In2Ga2BAs5 (I-4m2)
functional: DFT (PBEsol)
atomic volume: 22.7 Å^3/atom

ordered InP0.6Sb0.4 (Imm2)
functional: PET-OMat-S (machine-learned potential)
atomic volume: 30.1 Å^3/atom

Fe3Co2Pt4 (C2/m)
functional: PET-OMat-S (machine-learned potential)
atomic volume: 12.8 Å^3/atom

Cd2In2O5 (R3m)
functional: DFT (PBEsol)
atomic volume: 14.6 Å^3/atom

Cd4FeOSe4 (I-4)
functional: DFT (PBEsol)
atomic volume: 23.9 Å^3/atom

Mo2W2Pd7Pt (Pmm2)
functional: EAM (force field)
atomic volume: 15.9 Å^3/atom

Ca2HFBr2 (P-4m2)
functional: r2SCAN+D3(BJ)
atomic volume: 19.6 Å^3/atom

Al3AsSb2 (I-4m2)
functional: PET-OMAD-S (machine-learned potential)
atomic volume: 26.9 Å^3/atom

Cs3K2AgSb2 (C2/m)
functional: SevenNet-0 (machine-learned potential)
atomic volume: 43.4 Å^3/atom

Al2ZrO5 (Cmcm)
functional: DFT (r2SCAN)
atomic volume: 11.1 Å^3/atom

Rb4Cd2PbSn (Amm2)
functional: MACE-MPA-0 (machine-learned potential)
atomic volume: 43.7 Å^3/atom

strontium diiodide (R-3m)
functional: MACE-MPA-0+D3(BJ) (machine-learned potential)
atomic volume: 44.9 Å^3/atom
lab value: SrI2 (Pbca): volume 41.18 Å³/atom (diffraction)

Ti2NbWCu2 (P4mm)
functional: DFT (r2SCAN)
atomic volume: 15.0 Å^3/atom

CaZnSiGeN4 (I-4)
functional: hybrid DFT (HSE06)
atomic volume: 11.9 Å^3/atom

SrCa2Cu9 (C2/m)
functional: DFT (r2SCAN)
atomic volume: 16.3 Å^3/atom

MgInSiN3 (Cc)
functional: DFT-LDA
atomic volume: 11.9 Å^3/atom